According to r²SCAN, BeZn3TeS3 (space group Ima2, No. 46) has a volume of 20 Å³ per atom.
At the SevenNet-0+D3(BJ) (machine-learned potential) level, Ga4TeS3 (space group Pm, No. 6) (ordered, space group P1, 39% unlike pairs) shows a volume of 24 Å³ per atom.
According to r²SCAN, NbMoRuIr5 (space group Pmm2) has a volume of 15 Å³ per atom.
At the HSE06 level, Pd6Mn5Fe (space group C2/m) (remark: not the ground state) shows a volume of 16 Å³ per atom.
At the PBEsol level, β-NbPt3 shows a volume of 15 Å³ per atom. In experiments on NbPt3 (P21/m), the volume is 15.35 Å³/atom (diffraction).
At the PET-OMat-S (machine-learned potential) level, InNiGaF6 (space group P312, No. 149) shows a volume of 16 Å³ per atom.
At the PBEsol level, Ba2AgPd3Zn4 (space group C222, No. 21) shows a volume of 21 Å³ per atom.
At the Stillinger-Weber (force field) level, Zn3S2Se (space group P6_3mc, No. 186) (at 4 GPa) shows a volume of 20 Å³ per atom.
At the r²SCAN level, tetragonal silicon disulfide shows a volume of 22 Å³ per atom. In the lab, it shows a volume of 21.34 Å³/atom (diffraction).
At the MACE-MPA-0 (machine-learned potential) level, AlNbC2 (space group P4/mmm) shows a volume of 11 Å³ per atom.
According to r2SCAN+D3(BJ)-ATM, Ti3Te4 (space group R-3) (+2% biaxial strain in the (0001) plane) has a volume of 28 Å³ per atom.
At the MACE-MPA-0 (machine-learned potential) level, PVO4 (space group Cmcm, No. 63) shows a volume of 10 Å³ per atom. When it is measured, the volume is 10.65 Å³/atom (diffraction).